rVV10 gives orthorhombic MoW3Se8 (Imm2, No. 44) (-1.5% uniaxial deformation along [001]) (remark: doubtful) a mean electron mass of 0.55 m_e.

DFT (PBEsol) gives cubic Ti5SiN8 (F-43m, No. 216) a mean electron mass of 0.24 m_e.

DFT (PBEsol) gives hexagonal InZnKH6 (P-6m2, No. 187) a mean electron mass of 0.46 m_e.

DFT (r2SCAN) predicts that a 2D form of NbSI2 (remark: doubtful) has a mean electron mass of 0.33 m_e.

DFT (PBEsol) predicts that Pb2HfTiO6 (P4mm) (+1% biaxial strain in the (001) plane) (remark: doubtful) has a mean electron mass of 0.46 m_e.

revTPSS gives tetragonal NbCs3O8 (I-42m, No. 121) a mean electron mass of 2.26 m_e.

DFT (r2SCAN) gives a 2D form of In6Se5S (strained -1% along both in-plane axes) a mean electron mass of 0.21 m_e.

DFT (PBE) gives orthorhombic SiO2 (silicon(IV) oxide) (Pna21, No. 33) ((001) biaxial strain, ε = -1.5%) a mean electron mass of 0.54 m_e. Measurements on SiO2 (amorphous) find an electron mass of 0.5 m_e (film, tunnelling effective mass, thermally grown thin oxide, Fowler-Nordheim tunnelling).

PBE+D3 predicts that InGaP2 (Cm) (at 2 GPa) has a mean electron mass of 0.09 m_e. Experiment gives InGaP2 (alloy, F-43m) an electron mass of 0.092 m_e (film, optically detected cyclotron resonance).

revPBE+D3(BJ) gives rhombohedral CdCl2 (cadmium dichloride) (R-3m, No. 166) a mean electron mass of 0.37 m_e.

DFT (PBEsol) predicts that TlPO3 (P-421c) (+1% uniaxial strain along [001], other dimensions held) has a mean electron mass of 0.57 m_e.

DFT (r2SCAN) predicts that monoclinic Al3GaAs4 (Cm, No. 8) has a mean electron mass of 0.17 m_e.

DFT (PBEsol) gives orthorhombic Hf2PbBaO6 (Pmm2, No. 25) a mean electron mass of 0.92 m_e.

r2SCAN+rVV10 predicts that orthorhombic As3N5 (Imm2, No. 44) ((100) biaxial strain, ε = +2.4%) has a mean electron mass of 0.26 m_e.

DFT (PBE) gives monoclinic GeSiO4 (P21/c, No. 14) a mean electron mass of 0.34 m_e.

WC gives B1 barium monosulfide ((001) biaxial strain, ε = +1%) (remark: doubtful) a mean electron mass of 0.40 m_e.

DFT (PBEsol) gives orthorhombic TaBiPb2O6 (Pmm2, No. 25) a mean electron mass of 0.52 m_e.

DFT (PBE) predicts that monoclinic CdMg3O4 (P2/m, No. 10) has a mean electron mass of 0.27 m_e.

r2SCAN+D3(BJ) gives GeS2 (Ibam) (+1.2% biaxial strain in the (001) plane) a mean electron mass of 0.67 m_e.

DFT (PBEsol) predicts that monoclinic KH2PO3S (Cm, No. 8) has a mean electron mass of 0.45 m_e.

r2SCAN+D3(BJ) gives CsTlBrF2 (Imm2) (remark: doubtful) a mean electron mass of 0.74 m_e.

DFT (PBE) gives orthorhombic Al6NP5 (C222, No. 21) a mean electron mass of 0.28 m_e.

DFT (PBEsol) predicts that 4H-carborundum (P63mc, No. 186) (+3% uniaxial deformation along [0001]) has a mean electron mass of 0.34 m_e. Experimentally, unstrained SiC (4H, P63mc) has an electron mass of 0.4 m_e (per valley with 3 valleys, used for Richardson constant on (0001)).

vdW-DF-C09 predicts that orthorhombic AlB3N4 (Pmm2, No. 25) (at 3 gigapascals) has a mean electron mass of 0.66 m_e.

DFT (PBEsol) predicts that tetragonal Zn4CdSe5 (I-4m2, No. 119) (under +2.25% shear between [110] and [001]) has a mean electron mass of 0.08 m_e.

DFT (LDA) gives rhombohedral MoSeTe (R3m, No. 160) a mean electron mass of 0.48 m_e.

GFN1-xTB (tight binding) predicts that monoclinic W4SSe6Te (Cm, No. 8) ((100) biaxial strain, ε = -2.25%) (remark: doubtful) has a mean electron mass of 0.48 m_e.

DFT (r2SCAN) predicts that orthorhombic Ti3SrBa2O9 (Cmmm, No. 65) ((001) biaxial strain, ε = -1%) has a mean electron mass of 0.62 m_e.

DFT (LDA) gives trigonal B3PSb2 (P3m1, No. 156) ((0001) biaxial strain, ε = +1%) a mean electron mass of 0.35 m_e.

DFT (PBE) predicts that monoclinic AlGaInP3 (Cm, No. 8) (-4.5% uniaxial deformation along [010]) (remark: doubtful) has a mean electron mass of 0.38 m_e.

PBEsol+D3 predicts that lithium formate monohydrate (LiCH3O3) ((001) biaxial strain, ε = -0.5%) has a mean electron mass of 2.89 m_e.

DFT (PBE) predicts that tetragonal strontium magnesium tungstate (uniaxially strained by +1% along [001], zero transverse strain) (remark: doubtful) has a mean electron mass of 1.28 m_e.